Computed values

According to LDA, a neutral Ca vacancy in CaYNi2As2 (P-3m1) (24-atom cell, from the pure elements) (remark: doubtful: it includes the strain energy of another functional's geometry) has an E_form of 4.13 eV. According to PET-OMAD-S (machine-learned potential), HfTi2Rh4In (C2/m) has a mean atomic volume of 15.5 Å³ per atom. At the r2SCAN level, a Bi substitutional on Ta in TaCr2 (Fd-3m, #227) (1 in every 8 substituted) shows a density of electronic states g(E) within roughly 0.4 eV on either side of the Fermi level of 0.903 states/eV per atom. According to MS-PBEl, Zr2NiSi3 (Fmmm) has a density of electronic states g(E) within roughly 0.4 eV on either side of the Fermi level of 0.268 states/eV per atom. According to PBEsol, a Si substitutional on Al in La2FeAlO6 (C2/m, #12) (1 in every 4 substituted) (remark: not the ground state) has a net spin magnetic moment per cell of 19 μB and a highest spin magnetic moment among all atomic sites of 3.776 μB. According to HSE06, a Pd substitutional on In in chalcopyrite silver indium sulfide (1 in every 10 substituted) has a theoretical max. energy gap near EF of 0.790 eV and a theoretical energy separation between the highest filled and lowest empty states of 0.000 eV. In the lab, undoped AgInS2 (chalcopyrite, I-42d) shows a band gap of 1.91 eV (300 K, direct, photoconductivity). At the optB88-vdW level, the (101) face of TiNb2Ga4 (I4/mmm, #139) (12.6 Å slab) shows a WF of 4.72 eV. At the r²SCAN+rVV10 level, a Co substitutional on Fe in YFeIrSi2 (I-4m2, #119) (1 in every 5 substituted) shows a substitution energy of -0.65 eV. According to r²SCAN+SOC, a Pt substitutional on Pd (next to 8 Ag and 4 Pd) in Pd4Ag5 (C2/m, #12) (1 in every 16 substituted) (remark: doubtful: it includes the strain energy of another functional's geometry) has a substitution energy of 0.23 eV. At the r2SCAN level, the (110) surface of RuCuGa2 (P4/mmm) (6.6 Å film) shows a surface formation energy of 1.21 J/m². At the HSE06 level, an atomically thin sheet of PbZnSeTe (remark: doubtful) shows an electron affinity of 4.08 eV. At the HSE06 level, a neutral Hf vacancy in ordered Hf0.5Ti1.5C (P63/mmc, #194) (48 atoms per supercell, pure elements as reference) (remark: doubtful: it includes the strain energy of another functional's geometry) shows an E_form of 2.68 eV. According to HSE06, the (101) face of V5Cr4Zn (P4/mmm, #123) (11.4 Å slab) has a WF of 3.70 eV. At the PBE0-1/3 level, Tl2TiFCl4 (P4/mmm, #123) shows a theoretical max. energy gap near EF of 3.900 eV, a theoretical energy separation between the highest filled and lowest empty states of 3.900 eV and a highest spin magnetic moment among all atomic sites of 0.767 μB. At the r2SCAN level, the (10-10) face of TiCu2 (P63/mmc, #194) (4.2 Å slab) shows a surface formation energy of 1.85 J/m². At the HSE06 level, the (11-20) face of Cr2WMoN4 (P-6m2, #187) (4.2 Å slab) shows a theoretical electronic band gap of 0.00 eV. At the r2SCAN level, Ba2CdP2 (Cmc21) shows an a of 4.497 Å, a lattice parameter b of 17.09 Å, a cell parameter along the c axis of 8.010 Å, a theoretical density of 4.845 g/cc, an average nearest-neighbor distance of 2.886 Å and a minimum interatomic distance of 2.671 Å. Experimentally, it has a = 4.473 Å (single crystal, 200 K, single-crystal X-ray diffraction, on the paper's own axes). According to PBEsol, Sr5Au2Ga (Fmmm) (remark: doubtful: it relaxed to a cell whose proportions differ from the given one's by over 8%) has a density of electronic states g(E) within roughly 0.4 eV on either side of the Fermi level of 0.798 states/eV per atom. According to HSE06, the (100) face of Cs2MoOBr5 (I4mm, #107) (15.0 Å slab) has a net spin moment of 0.11 μB/atom. According to rev-vdW-DF2, Te substituting for Se in TiNbSe (P4/nmm) (1 in 8) has a density of electronic states g(E) within roughly 0.4 eV on either side of the Fermi level of 0.664 states/eV per atom. At the r²SCAN+SOC level, the (10-10) surface of TaAs (P63/mmc) (8.7 Å film) shows a theoretical electronic band gap of 0.00 eV. According to r²SCAN+rVV10, neutral Sc on the Al site in Mg4Sc5Al (P4/mmm, #123) (40 atoms per supercell, pure elements as reference) has an E_form of 1.41 eV. According to r2SCAN, the (100) face of BaFeCoP2 (I-4m2, #119) (5.6 Å slab) (remark: doubtful) has a surface formation energy of 1.36 J/m². According to mTASK, an I substitutional on Cl (next to 1 Mn) in Rb2MnCl4 (rubidium tetrachloromanganate(II)) (I4/mmm, #139) (1 in every 16 substituted) has a net spin magnetic moment per cell of 0.000 μB and a highest spin magnetic moment among all atomic sites of 4.673 μB.